First-principles data

According to GGA-PBEsol, Pt2Ag3Fe4 in Imm2, orthorhombic has a net magnetic moment of 1.3 μB/atom.
At the GGA-PBEsol level, MoZnCl6 in R-3, rhombohedral shows a density of states within about 0.2 eV of the Fermi level of 0.518 states/eV per atom, a spin polarisation near the Fermi level of 99.99 % and a largest spin moment on one atom of 1.598 μB.
According to PET-OMAD-S (machine-learned potential), ordered Ca4Mg2.5Zn0.5 in Cmmm, orthorhombic has a volume of 31 Å³/atom.
According to PET-MAD-S 1.6 (machine-learned potential), cubic perovskite PbCsBr3 has a volume of 42 Å³/atom. Experimentally, it has a volume of 40.45 Å³/atom (diffraction).
According to WC, In2Ge in Fm-3m, cubic has a formation energy of 0.1 eV/atom.
According to GGA-PBEsol, TmCsS2 in R-3m, rhombohedral (under biaxial strain of +2% in the (0001) plane) has a largest spin moment on one atom of 1.633 μB and a mean in-plane stress, positive in tension of 1.485 GPa.
According to r2SCAN+D4, GaAlNBi in Pmn21 (+3.6% biaxial strain in the (010) plane) has a density of states within about 0.2 eV of the Fermi level of 0.298 states/eV per atom.
According to GGA-PBEsol, Sn4Cu3Au in C2/m, monoclinic (under biaxial strain of -0.8% in the (100) plane) has a density of states within about 0.2 eV of the Fermi level of 0.315 states/eV per atom, an energy relative to the unstrained cell of 1.460 meV/atom and a mean in-plane stress, positive in tension of -1.379 GPa.
At the SevenNet-0 (machine-learned potential) level, Cs2TlAs in Amm2 (remark: doubtful: it relaxed to a cell whose proportions differ from the given one's by over 8%) shows a lowest optical phonon at the zone centre (negative if imaginary) of 26.59 cm⁻¹.
According to r²SCAN, SnGe4S3Te2 in R3m (+1.6% biaxial strain in the (0001) plane) has an energy relative to the unstrained cell of 3.243 meV/atom and a mean in-plane stress, positive in tension of 1.319 GPa.
At the GGA-PBEsol level, Nd2Rh2Al in Immm (at 5 GPa) shows a lattice constant a of 4.138 Å, a lattice constant b of 5.651 Å, a lattice constant c of 8.275 Å, a density of 8.947 g/cm³, a mean distance to the nearest neighbour of 2.667 Å and a mean distance from the Rh site to its 10 nearest neighbours of 2.838 Å.
At the r²SCAN level, Cu2ZnVS4 in I-4 shows a density of 4.184 g/cm³, a mean distance to the nearest neighbour of 2.270 Å, a lattice constant a of 5.303 Å, a lattice constant c of 10.49 Å and a mean distance from the V site to its 4 nearest neighbours of 2.251 Å.
According to LDA, Mg2Ba2As2O in I4/mmm, tetragonal has a calculated smallest direct gap of 0.467 eV.
According to r²SCAN, PtCrRuV in Pmmm, orthorhombic has a formation energy of -0.2 eV/atom.
At the AM05 level, Bi4Pt3La3 in I-43d, cubic (under biaxial strain of +2% in the (001) plane) shows a density of states within about 0.4 eV of the Fermi level of 0.796 states/eV per atom.
At the r2SCAN+D3(BJ) level, SnHfS2Se2 in P-3m1, trigonal shows a calculated band gap of 1.0 eV.